Calculated properties

Compound & Symmetry & System & lab value & Theory & Remark & Result \\
\hline
Ni3CuAl2 & #156 & (11-20)-plane biaxial strain: -1.2% & - & r²SCAN & - & a 2.619 Å; c 11.64 Å; density 6.971 g/cm3; avg. NN distance r_NN 2.425 Å; shortest Ni–X distance (X in the first shell) 2.408 Å; largest Ni–ligand distance in the first coordination shell 2.665 Å \\
Cd3Be2Se4Te & #44 & - & - & HSE06 & - & a 4.066 Å; unit-cell parameter b 21.19 Å; c 5.682 Å; density 5.419 g/cm3; avg. NN distance r_NN 2.410 Å \\
MoWB4 & #166 & R-3m-ordered, unlike-pair fraction 14% & - & r²SCAN & - & a 3.013 Å; c 41.87 Å; density 9.776 g/cm3; avg. NN distance r_NN 1.935 Å \\
carbon dioxide & #60 & external pressure of 2 GPa & CO2 (dry ice, Pa-3) at ambient pressure: density = 1.563 g/cm³ & HSE06+D3 & - & a 4.589 Å; unit-cell parameter b 6.060 Å; c 5.634 Å; density 1.865 g/cm3; avg. NN distance r_NN 1.161 Å \\
Zr2S3Se & #12 & - & - & rev-vdW-DF2 & - & a 15.93 Å; unit-cell parameter b 3.688 Å; c 12.39 Å; density 4.154 g/cm3; avg. NN distance r_NN 2.574 Å; lattice parameter β (conventional cell) 128.3 deg \\
V2MnSn5Si & C2 & +2.4% biaxial strain in the (001) plane & - & r²SCAN & - & a 5.512 Å; unit-cell parameter b 9.334 Å; c 7.044 Å; density 7.134 g/cm3; avg. NN distance r_NN 2.674 Å; shortest Mn–X distance (X in the first shell) 2.483 Å \\
SiGe3N4O2 & P1 & - & - & HSE06 & - & a 5.056 Å; unit-cell parameter b 5.424 Å; c 5.434 Å; density 4.160 g/cm3; avg. NN distance r_NN 1.724 Å; shortest N–X distance (X in the first shell) 1.718 Å \\
SrW2O6 & #12 & - & - & r²SCAN & - & a 5.100 Å; unit-cell parameter b 8.844 Å; c 5.649 Å; density 7.205 g/cm3; avg. NN distance r_NN 1.976 Å; lattice parameter β (conventional cell) 94.27 deg \\
Mn2Co3Pt4Ni3 & #10 & (001)-plane biaxial strain: +4.5% & - & PBEsol & - & a 5.488 Å; unit-cell parameter b 2.771 Å; c 10.39 Å; density 13.53 g/cm3; avg. NN distance r_NN 2.544 Å; shortest Ni–X distance (X in the first shell) 2.518 Å \\
La2YScO6 & #187 & - & - & HSE06 & - & a 6.051 Å; c 6.152 Å; density 4.321 g/cm3; avg. NN distance r_NN 2.261 Å; shortest Sc–X distance (X in the first shell) 2.215 Å; largest Sc–ligand distance in the first coordination shell 2.215 Å \\
Cu4Co8Sn3Si & #166 & external pressure of 2 GPa & - & PBEsol & - & a 4.062 Å; c 39.97 Å; density 9.679 g/cm3; avg. NN distance r_NN 2.416 Å; shortest Sn–X distance (X in the first shell) 2.499 Å; largest Sn–ligand distance in the first coordination shell 2.887 Å \\
YRuIr & #74 & - & - & r²SCAN & - & a 5.161 Å; unit-cell parameter b 5.410 Å; c 7.643 Å; density 11.89 g/cm3; avg. NN distance r_NN 2.771 Å \\
LaY3Ag2 & #123 & under uniaxial strain of +2.4% in the [110] direction & - & r²SCAN & - & a 3.658 Å; c 12.58 Å; density 6.130 g/cm3; avg. NN distance r_NN 3.191 Å; shortest Y–X distance (X in the first shell) 3.088 Å; largest Y–ligand distance in the first coordination shell 3.200 Å \\
Au3Ag2Zn & #65 & - & - & r²SCAN & - & a 4.128 Å; density 14.31 g/cm3; avg. NN distance r_NN 2.801 Å; shortest Ag–X distance (X in the first shell) 2.803 Å; largest Ag–ligand distance in the first coordination shell 2.989 Å \\
Cu2ZnSiS2Te2 & #5 & - & - & r²SCAN & - & a 12.41 Å; unit-cell parameter b 5.605 Å; c 5.573 Å; density 5.119 g/cm3; avg. NN distance r_NN 2.323 Å; lattice parameter β (conventional cell) 115.3 deg \\
BeZnTe2 & #115 & - & - & PBEsol & - & a 4.119 Å; c 5.879 Å; density 5.487 g/cm3; avg. NN distance r_NN 2.496 Å; shortest Be–X distance (X in the first shell) 2.460 Å; largest Be–ligand distance in the first coordination shell 2.460 Å \\
GePb3 & #59 & - & - & r²SCAN & - & a 4.651 Å; unit-cell parameter b 9.422 Å; c 6.718 Å; density 7.833 g/cm3; avg. NN distance r_NN 2.753 Å \\
Li2Au2SeS & C2/m & +1% biaxial strain in the (010) plane & - & HSE06 & doubtful: two programs disagree under PBEsol & a 10.72 Å; unit-cell parameter b 4.581 Å; c 11.82 Å; largest Li–ligand distance in the first coordination shell 3.068 Å; lattice strain Δd/d_0 of the (010) planes -0.976 % \\
Sc3Ag3VTe8 & R-3m & at 3 GPa & - & PBEsol & - & a 7.822 Å; c 21.21 Å; density 6.783 g/cm3; avg. NN distance r_NN 2.812 Å; shortest Ag–X distance (X in the first shell) 2.881 Å; largest Ag–ligand distance in the first coordination shell 2.892 Å \\
Cu4AgAl5 & #123 & under uniaxial strain of -1.2% in the [110] direction & - & r²SCAN & doubtful: the k-mesh, or the interpolation on it, may be too coarse & a 2.799 Å; c 17.50 Å; shortest Cu–X distance (X in the first shell) 2.571 Å; largest Cu–ligand distance in the first coordination shell 2.799 Å; average transverse strain 0.398 % \\
ZnAuSb & #186 & (0001)-plane biaxial strain: -3% & - & PBEsol & - & a 4.183 Å; c 8.248 Å; density 10.21 g/cm3; avg. NN distance r_NN 2.676 Å; shortest Zn–X distance (X in the first shell) 2.630 Å; largest Zn–ligand distance in the first coordination shell 2.630 Å \\
TiWRu3Co2Ni & #24 & external pressure of 2 GPa & - & r²SCAN & - & a 5.237 Å; unit-cell parameter b 5.238 Å; c 14.78 Å; density 11.65 g/cm3; avg. NN distance r_NN 2.561 Å; shortest Ru–X distance (X in the first shell) 2.567 Å \\
MnIrPt6 & I4/mmm & - & - & r²SCAN & - & a 5.541 Å; c 7.818 Å; density 19.62 g/cm3; avg. NN distance r_NN 2.767 Å; shortest Pt–X distance (X in the first shell) 2.767 Å; largest Pt–ligand distance in the first coordination shell 2.770 Å \\
C26H10N4 & #2 & external pressure of 4 GPa & - & r2SCAN+D3(BJ) & - & a 3.516 Å; unit-cell parameter b 8.891 Å; c 11.48 Å; density 1.754 g/cm3; avg. NN distance r_NN 1.188 Å; shortest C–X distance (X in the first shell) 1.078 Å \\
FePtNi & #38 & - & - & PBEsol & - & a 3.718 Å; unit-cell parameter b 3.634 Å; c 11.02 Å; density 13.81 g/cm3; avg. NN distance r_NN 2.544 Å \\
Nb4WCr3N4 & Amm2 & +1% uniaxial strain along [100] & - & r²SCAN & - & a 3.065 Å; unit-cell parameter b 6.038 Å; c 14.92 Å; density 9.230 g/cm3; avg. NN distance r_NN 2.094 Å; shortest N–X distance (X in the first shell) 2.025 Å \\
CrZr2NbN4 & I-4m2 & no spin & - & PBEsol & - & a 4.422 Å; c 8.709 Å; density 7.476 g/cm3; avg. NN distance r_NN 2.149 Å \\
CsNaMgPb & #40 & under uniaxial strain of -0.75% in the [001] direction & - & r²SCAN & - & a 6.724 Å; unit-cell parameter b 9.075 Å; c 10.90 Å; density 3.868 g/cm3; avg. NN distance r_NN 3.232 Å; shortest Pb–X distance (X in the first shell) 2.829 Å \\
NaInAs & #12 & (001)-plane biaxial strain: -1% & - & PBEsol & - & a 10.77 Å; unit-cell parameter b 4.072 Å; c 7.690 Å; density 4.818 g/cm3; avg. NN distance r_NN 2.796 Å; shortest In–X distance (X in the first shell) 2.696 Å \\
Ti2V2C3 & #160 & (0001)-plane biaxial strain: +1% & - & r²SCAN & - & a 3.040 Å; c 28.32 Å; density 5.136 g/cm3; avg. NN distance r_NN 2.059 Å; shortest Ti–X distance (X in the first shell) 2.072 Å; largest Ti–ligand distance in the first coordination shell 2.259 Å \\
hexalithium uranate & #166 & (0001)-plane biaxial strain: +2% & unstrained Li6UO6 (R-3m): a = 8.338, c = 7.352 Å (diffraction) & r²SCAN & - & a 8.535 Å; c 7.279 Å; density 4.075 g/cm3; avg. NN distance r_NN 1.970 Å; shortest O–X distance (X in the first shell) 1.959 Å; largest O–ligand distance in the first coordination shell 2.102 Å \\
Ga2Al5P7 & #160 & under uniaxial strain of -1% in the [11-20] direction & - & HSE06 & - & a 3.864 Å; c 66.37 Å; density 2.870 g/cm3; avg. NN distance r_NN 2.359 Å; shortest P–X distance (X in the first shell) 2.357 Å; largest P–ligand distance in the first coordination shell 2.368 Å \\